rock-salt germanium(II) sulfide, at 15 GPa by DFT-PBEsol → atomic volume 16.3 Å³ per atom [lab value: GeS (Pnma) at ambient pressure: volume 20.48 Å³/atom (diffraction)]
LaAgSb2 [P4/nmm] by DFT-PBEsol → atomic volume 25.5 Å³ per atom
monoclinic FeNi [No. 12] by MACE-MPA-0 (machine-learned potential) → atomic volume 11.5 Å³ per atom [lab value: FeNi (P4/mmm): volume 11.49 Å³/atom (diffraction)]
trigonal GeBi2Sb2Te7 [No. 156], +1.5% biaxial strain in the (0001) plane by rev-vdW-DF2 → atomic volume 32.9 Å³ per atom
rhombohedral TiRuLa2O6 [No. 148] by DFT-PBE → atomic volume 12.5 Å³ per atom
hexagonal NbSeTe [No. 186] by rev-vdW-DF2 → atomic volume 24.5 Å³ per atom
In2Ga3AlN6 [Cm], +3% biaxial strain in the (001) plane by SevenNet-l3i5 (machine-learned potential) → atomic volume 13.4 Å³ per atom
K2Te [Fm-3m], +1% biaxial strain in the (110) plane by MACE-MPA-0 (machine-learned potential) → atomic volume 46.9 Å³ per atom [lab value: unstrained K2Te (Fm-3m): volume 45.15 Å³/atom (diffraction)]
orthorhombic Mo2WN3 [No. 36], at 5 GPa by DFT-PBEsol → atomic volume 9.7 Å³ per atom
trigonal Hg6SSe4Te [No. 156] by MACE-MPA-0 (machine-learned potential) → atomic volume 31.4 Å³ per atom
monoclinic Ge2SSe [No. 11] by DFT (LDA) → atomic volume 20.1 Å³ per atom
CsKClI [R3m] by DFT-PBE → atomic volume 45.1 Å³ per atom
trigonal AlGaPAs [No. 156], +0.5% biaxial strain in the (0001) plane by DFT-PBEsol → atomic volume 21.7 Å³ per atom
Pb2SeTe [P4/mmm] by DFT-PBEsol → atomic volume 31.1 Å³ per atom
rhombohedral CdK2Se2O6 [No. 166], +0.5% biaxial strain in the (0001) plane by DFT-PBE → atomic volume 17.2 Å³ per atom [lab value: unstrained CdK2Se2O6 (R-3m): volume 16.14 Å³/atom (298 K, diffraction)]
tetragonal Co3Fe [No. 123], -1% biaxial strain in the (001) plane by DFT-PBEsol → atomic volume 10.5 Å³ per atom